Simulation summary

Crystal; Symmetry; System; experimental value; Method; Remark; Result
Ga4CO4; I-4; under uniaxial strain of +1% in the [110] direction; -; GFN1-xTB (tight binding); -; mean atomic volume 14.2 Å³ per atom
Ni4PdW; F-43m; -; -; r2SCAN+rVV10; -; average DOS within approximately ±0.2 eV of the Fermi level 0.784 states/eV per atom
wurtzite BeO; P63mc; +2% uniaxial strain along [1-100], other dimensions held; "unstrained BeO (alpha, P63mc): electronic permittivity 3 (300 K, approximate); unstrained BeO (bromellite (wurtzite type), P63mc): refractive index 1.719 (at 589 nm)"; DFT (r2SCAN); -; "lowest q = 0 optical phonon frequency ν_opt (minus sign if imaginary) 338.9 cm-1; one-third of the trace of the high-frequency dielectric tensor 2.952; zero-frequency electronic refractive index (directional average) 1.718"
Cu3Cr; Fm-3m; -; -; DFT (LDA); not the ground state; "average DOS within approximately ±0.2 eV of the Fermi level 0.780 states/eV per atom; mean magnitude of the group velocity on the Fermi surface 3.083 10⁵ m/s; spin polarization near the Fermi level 17.44 %; maximum spin magnetic moment on a single atom 2.796 Bohr magnetons"
Al4N2PSb; Pm; +1.5% uniaxial strain along [001], other dimensions held; -; hybrid DFT (HSE06); -; average DOS within approximately ±0.2 eV of the Fermi level 0.096 states/eV per atom
Zn3Hg2Se4Te; R3m; under biaxial strain of +1% in the (0001) plane; -; DFT (r2SCAN); -; mean atomic volume 26.9 Å³ per atom
Zn2MgO3; I4/mmm; -; Zn2MgO3 (alloy, P63mc): band gap 3.99 eV (film, optical transmission); hybrid DFT (HSE06); -; theoretical VBM–CBM gap 3.38 eV
InPO4; I-4; -; -; DFT-PBEsol; -; "single-crystal elastic constant C33 24.88 GPa; single-crystal elastic constant C44 9.44 GPa; Poisson's ratio νH in the Hill approximation 0.284; vL (polycrystal) 2.944 km s⁻¹; polycrystalline transverse sound velocity 1.616 km s⁻¹; ΘD (elastic) 206.9 K"